Simulation summary

crystal	space group	case	method	remark	result	measured
Sc₂ZrN₃	#71	-1% uniaxial strain parallel to [010]	HSE06 hybrid DFT	-	calculated band gap 0.00 eV	-
Ga₃AlAs₂P₂	#25	-	r2SCAN meta-GGA	-	volume 21.5 Å³/atom	-
1T-tantalum disulfide	#164	+1.2% (0001) biaxial strain	DFT-LDA	without LO-TO splitting	top optical phonon 377 cm-1	unstrained TaS2 (2H, P63/mmc): highest zone-centre phonon 404 cm⁻¹ (single crystal, 300 K, Raman spectroscopy)
AlSb (aluminum antimonide)	#194	-2% (0001) biaxial strain	HSE06 hybrid DFT	-	volume 22.6 Å³/atom	unstrained AlSb (F-43m): volume 28.86 Å³/atom (diffraction)
Ti2PtSi2	Immm	-	LAK	-	calculated band gap 0.00 eV	-
AlGa2NAs2	Imm2	-	PET-MAD-S 1.6 (machine-learned potential)	-	shear modulus (Hill average) 52.93 GPa; Young's modulus (Hill average) 133.4 GPa; Poisson's ratio (Hill average) 0.260; Vickers hardness (empirical estimate) 7.992 GPa; longitudinal speed of sound in a polycrystal 5.690 km/s; transverse speed of sound in a polycrystal 3.240 km/s	-
KNa₂H₃	#71	-	r2SCAN meta-GGA	-	static permittivity 11.3	-
CsBrF₂	#58	6 GPa	DFT (PBEsol)	-	volume 20.0 Å³/atom	-
CdPbAsSb	#9	-	optB88-vdW	-	volume 34.8 Å³/atom	-
Hf₂RuCu	#225	-0.8% uniaxial strain parallel to [110]	PET-OMAD-S (machine-learned potential)	-	volume 16.6 Å³/atom	-
ScTiCu₄SiAl	#123	-	DFT (PBEsol)	-	lowest optical phonon at the zone centre (negative if imaginary) 59.56 cm⁻¹	-
ScRhS	#216	-	r2SCAN meta-GGA	-	energy of formation -1.15 eV/atom	-